{"compound": "Hf2GeSiO8", "space_group": "Pm", "method": "vdW-DF2", "heat of formation [eV per atom]": -2.9}
{"compound": "Rb2SiF6", "space_group": "Fm-3m", "method": "SevenNet-l3i5 (machine-learned potential)", "heat of formation [eV per atom]": -3.2, "measured": "formation enthalpy -2838 kJ/mol (single crystal, 298 K)"}
{"compound": "CsKAgSbCl6", "space_group": "F-43m", "method": "r2SCAN", "remark": "doubtful: it includes the strain energy of another functional's geometry", "heat of formation [eV per atom]": -1.5}
{"compound": "ordered MgSe0.5S0.5", "space_group": "Cm", "method": "PBEsol", "heat of formation [eV per atom]": -1.3}
{"compound": "Mg2CdIn2SiO8", "space_group": "Cm", "method": "rSCAN", "remark": "doubtful: it includes the strain energy of another functional's geometry", "heat of formation [eV per atom]": -2.3}
{"compound": "ordered Mg0.5Cd0.5Se", "space_group": "R3m", "method": "r2SCAN", "remark": "doubtful: it includes the strain energy of another functional's geometry", "heat of formation [eV per atom]": -1.1}
{"compound": "NbWHfTiO8", "space_group": "Pm", "method": "PBE", "remark": "doubtful: it includes the strain energy of another functional's geometry", "heat of formation [eV per atom]": -2.6}
{"compound": "15R-ZnS", "method": "PBEsol", "heat of formation [eV per atom]": -0.8, "measured": "ZnS (phase not stated): formation enthalpy -48.5 kcal/mol (298 K)"}
{"compound": "InGaAl4N6", "space_group": "Cm", "method": "LAK", "remark": "doubtful: it includes the strain energy of another functional's geometry", "heat of formation [eV per atom]": -1.1}
{"compound": "Pt3Te3SeS2", "space_group": "R3", "method": "PET-OMat-S (machine-learned potential)", "heat of formation [eV per atom]": -0.4}
{"compound": "BiSbSeTe2", "space_group": "R3m", "method": "r2SCAN+rVV10", "remark": "doubtful: it includes the strain energy of another functional's geometry", "heat of formation [eV per atom]": -0.2}
{"compound": "CaC2", "space_group": "Cmcm", "method": "LDA", "heat of formation [eV per atom]": -0.1, "measured": "CaC2 (α): formation enthalpy -62.8 kJ/mol (298 K)"}
{"compound": "AuScSSe", "space_group": "P3m1", "system": "sheet, 1-layer", "method": "PBE+D3(BJ)", "heat of formation [eV per atom]": -0.8}
{"compound": "Cd3ZnS2Se2", "space_group": "R3m", "method": "PBEsol", "heat of formation [eV per atom]": -0.6}
{"compound": "Hf5SiN8", "space_group": "R-3m", "method": "SevenNet-l3i5 (machine-learned potential)", "heat of formation [eV per atom]": -1.5}
{"compound": "ordered GeS0.5Se0.5", "space_group": "P2_1/m", "system": "sheet, 1-layer", "method": "LDA", "heat of formation [eV per atom]": -0.2}
{"compound": "ilmenite-type ZnTiO3", "method": "r2SCAN", "heat of formation [eV per atom]": -2.7, "measured": "formation enthalpy -309.1 kcal/mol (298 K)"}
{"compound": "LiTaO3", "space_group": "R-3c", "method": "PBEsol", "heat of formation [eV per atom]": -2.8, "measured": "LiTaO3 (rhombohedral, R3c): formation enthalpy -1416 kJ/mol (powder, 298 K, oxide melt solution calorimetry with thermochemical cycle)"}
{"compound": "NbC", "space_group": "F-43m", "method": "SCAN", "remark": "doubtful: it includes the strain energy of another functional's geometry", "heat of formation [eV per atom]": -0.1, "measured": "NbC (Fm-3m): formation enthalpy -140.7 kJ/mol, or -0.7291 eV/atom (298 K)"}
{"compound": "BiSb3Te6", "space_group": "Pm", "system": "sheet, 1 layer", "method": "PET-MAD-S 1.6+D3(BJ) (machine-learned potential)", "heat of formation [eV per atom]": -0.1}
{"compound": "InLiO", "space_group": "P4/mmm", "method": "PBE", "heat of formation [eV per atom]": -1.1}
{"compound": "HfO2", "space_group": "C2/m", "method": "r2SCAN", "heat of formation [eV per atom]": -3.8, "measured": "HfO2 (phase not stated): formation enthalpy -1118 kJ/mol (298 K)"}
{"compound": "β-Ga2Se3", "space_group": "Cc", "method": "PBEsol", "heat of formation [eV per atom]": -0.6, "measured": "Ga2Se3 (phase not stated): formation enthalpy -405.85 kJ/mol (298 K)"}
{"compound": "TaNbAs2O10", "space_group": "P4mm", "method": "SevenNet-0 (machine-learned potential)", "heat of formation [eV per atom]": -2.0}
{"compound": "In2CS", "space_group": "P3m1", "method": "PBEsol", "heat of formation [eV per atom]": 0.3}
{"compound": "In3GaTeSe3", "space_group": "Cm", "system": "sheet, 1 layer", "method": "PET-MAD-S 1.6 (machine-learned potential)", "remark": "doubtful: it includes the strain energy of another functional's geometry", "heat of formation [eV per atom]": -0.6}
{"compound": "SnGeSeTe", "space_group": "P2_1/m", "system": "sheet, 1-layer", "method": "PET-OMat-S (machine-learned potential)", "remark": "doubtful: it includes the strain energy of another functional's geometry", "heat of formation [eV per atom]": -0.2}
{"compound": "Zr6FeTe2", "space_group": "P-62m", "method": "MACE-MPA-0 (machine-learned potential)", "heat of formation [eV per atom]": -0.5}
{"compound": "hexagonal Mg2Ni", "space_group": "P6222", "method": "PBE", "remark": "doubtful: it includes the strain energy of another functional's geometry", "heat of formation [eV per atom]": -0.1, "measured": "formation enthalpy -0.179 eV/atom"}
{"compound": "Mg2Bi3SbO12", "space_group": "Cmm2", "method": "SevenNet-l3i5 (machine-learned potential)", "heat of formation [eV per atom]": -1.4}
{"compound": "Sr4Se3S", "space_group": "Pm-3m", "method": "LDA", "heat of formation [eV per atom]": -2.2}
{"compound": "Sb2SSeTe", "space_group": "Pm", "method": "PBE+D3", "remark": "doubtful: it includes the strain energy of another functional's geometry", "heat of formation [eV per atom]": -0.2}